{"compound": "indium gallium aluminum nitride (InGaAl2N4)", "space_group": "Pm", "system": "ε_biax = +2.4% in the (010) plane, all other strains zero", "method": "GGA-PBEsol", "hole eff. mass (directional harmonic avg.) [m₀]": 0.470, "strain-induced change in total energy [meV atom⁻¹]": 17.28, "average in-plane normal stress (+ tensile, − compressive) [GPa]": 9.451}
{"compound": "SiSn", "space_group": "Pmma", "system": "-2% uniaxial strain along [010]", "method": "GFN1-xTB (tight binding)", "mean atomic volume [Å³ per atom]": 26.8}
{"compound": "W4S5Se3", "space_group": "Pm", "system": "ε_biax = +1% in the (001) plane, all other strains zero", "method": "r²SCAN", "me* [m₀]": 0.43}
{"compound": "NbScSrBaO6", "space_group": "P4/nmm", "system": "[110] axis strained by -3.6%, remaining dimensions unchanged", "method": "PET-OMAD-S (machine-learned potential)", "strain-induced change in total energy [meV atom⁻¹]": 19.41, "longitudinal stress in uniaxial tension (+) or compression (−) [GPa]": -13.66}
{"compound": "WBaP2O8", "space_group": "C2/m", "method": "MACE-MPA-0 (machine-learned potential)", "mean atomic volume [Å³ per atom]": 15.0}
{"compound": "Ge2Si", "space_group": "P3m1", "method": "DFT-LDA", "calculated E_gap [eV]": 0.41}
{"compound": "Al4SbPAs2", "space_group": "Pm", "system": "ε_biax = -3% in the (001) plane, all other strains zero", "method": "GGA-PBEsol", "remark": "without LO-TO splitting", "highest Γ-point phonon frequency [cm^-1]": 430}
{"compound": "cubic NbKO3", "method": "SevenNet-0 (machine-learned potential)", "mean atomic volume [Å³ per atom]": 13.4, "experiment": "NbKO3 (P4mm): volume 12.98 Å³/atom (diffraction)"}
{"compound": "Y4AsO4Cl", "space_group": "C2/m", "method": "RPBE", "remark": "doubtful: it includes the strain energy of another functional's geometry", "formation energy [eV/atom]": -2.91}
{"compound": "RbFeTa2O7", "space_group": "Pmc21", "method": "PBE+U", "cell length a [Å]": 11.08, "b [Å]": 5.147, "lattice parameter c [Å]": 5.339}
{"compound": "hafnium ruthenium titanium oxide (HfRu2TiO8)", "space_group": "P4mm", "method": "WC", "remark": "doubtful", "hole eff. mass (directional harmonic avg.) [m₀]": 2.558}
{"compound": "ZrCd2 intermetallic", "space_group": "Fd-3m", "method": "GGA-PBE", "mean atomic volume [Å³ per atom]": 21.6}